C2H8Br2N2Zn (Ima2): calculated and measured properties

Volume. Calculations give 11.13 Å³/atom with r2SCAN+rVV10. Measurements give 11.61 Å³/atom (293 K, diffraction).